[PBEsol] rutile NiF2 [P42/mnm], +1.6% biaxial strain in the (001) plane, other dimensions held: maximum local spin moment = 1.622 μB, strain energy E_s = 3.369 meV atom⁻¹, direction-averaged in-plane stress σ_ip (positive for tension) = 3.879 GPa [experimental value: unstrained NiF2 (rutile, P42/mnm): ordered moment 1.99 μB (powder, for Ni, neutron diffraction)]
[PBE] cupric oxide (CuO) [P63mc] (remark: doubtful): maximum local spin moment = 0.151 μB [experimental value: CuO (monoclinic tenorite, AF1 collinear AFM phase, C2/c): ordered moment 0.68 μB (for Cu, neutron diffraction)]
[PBEsol] Ba2TiMnO6 [Fm-3m] (remark: not the ground state): maximum local spin moment = 2.355 μB
[WC] chromium tribromide (CrBr3), 2D form, +1% biaxial strain in its plane: maximum local spin moment = 3.251 μB
[r²SCAN] CuSnO2 [I4mm] (remark: doubtful): maximum local spin moment = 0.557 μB
[PBE] Ni3V2Sb4 [P63/mmc]: maximum local spin moment = 0.010 μB
[HSE06] Ca2Cr2O5 [Pbam] (remark: not the ground state): maximum local spin moment = 2.832 μB
[r²SCAN] copper chromium disulfide (CuCrS2) [R3m], +1% biaxial strain in the (0001) plane: maximum local spin moment = 3.064 μB, strain energy E_s = 1.583 meV atom⁻¹, direction-averaged in-plane stress σ_ip (positive for tension) = 1.677 GPa [experimental value: unstrained CuCrS2 (R3m): ordered moment 2.37 μB (for Cr, by neutron diffraction)]
[PBEsol] Cs6CoZnCl10 [I-42m], at 1.5 GPa: maximum local spin moment = 2.300 μB
[PBE+U] VMn5O8 [C2/m]: maximum local spin moment = 4.610 μB
[RPBE] lanthanum manganite (LaMnO3) [R-3c]: maximum local spin moment = 3.679 μB [experimental value: LaMnO3 (orthorhombic, Pnma): ordered moment 3.7 μB (for Mn, 4.2 K)]
[r²SCAN] Ca4Ni3F14 [P-62m]: maximum local spin moment = 1.750 μB